First-principles data

When unstrained CaSnO3 (R-3) is measured, the band gap is 4.4 eV (powder, optical absorption). Within hybrid DFT (HSE06), ilmenite-type CaSnO3 (+1.5% shear strain between [1-100] and [11-20]) is found to have a theoretical band gap of 4.72 eV.
Measurements on unstrained Ru2Ge3 (high-temperature, P-4c2) find a band gap of 0.34 eV (thermal gap). Ru2Ge3 (R-3c) (+1% biaxial strain in the (10-10) plane) was studied in M11, where its theoretical band gap equals 5.18 eV.
CoMn (P3m1) (+1.2% biaxial strain in the (10-10) plane) was studied in PBEsol+DMFT, where its theoretical band gap equals 0.00 eV.
C16H11IO (P1) was studied in DD-r²SCANH, where its theoretical band gap equals 4.17 eV.
Within DFT (PBEsol), TaV2N3 (R32) is found to have a theoretical band gap of 0.00 eV.
Ba2CoPO6 (Fm-3m) (no spin) was studied in hybrid DFT (HSE06) (remark: doubtful), where its theoretical band gap equals 1.07 eV.
Within hybrid DFT (HSE06), Ga4AlBAs6 (P3m1) is found to have a theoretical band gap of 0.71 eV.
Within DFT (PBEsol), Lu4ScAl5 (P4/mmm) is found to have a theoretical band gap of 0.00 eV.
ordered Cu2Zn0.5Cd0.5SnS4 (C2) was studied in hybrid DFT (HSE06), where its theoretical band gap equals 1.38 eV.
C2H4Sb4 (P2_1/c) was studied in MVS, where its theoretical band gap equals 0.00 eV.
Within hybrid DFT (HSE06), Lu2NBi (P4/nmm) is found to have a theoretical band gap of 0.00 eV.
When InP (F-43m) is measured, the band gap is 1.35 eV (300 K). Within r²SCAN-L, rock-salt InP (Fm-3m) is found to have a theoretical band gap of 0.00 eV.
In4Al2NAs5 (Pm) (on the lattice of In4Al2NP5) was studied in DFT (PBEsol), where its theoretical band gap equals 0.00 eV.
Within GW (G0W0 from r²SCAN), NiTa2Cl12 (P-1) (-3.6% uniaxial strain along [100]) is found to have a theoretical band gap of 4.08 eV.
Within hybrid DFT (HSE06), NbAuIn (P6_3/mmc) is found to have a theoretical band gap of 0.00 eV.
Within DFT (r2SCAN), Ag4In3 (I4mm) is found to have a theoretical band gap of 0.00 eV.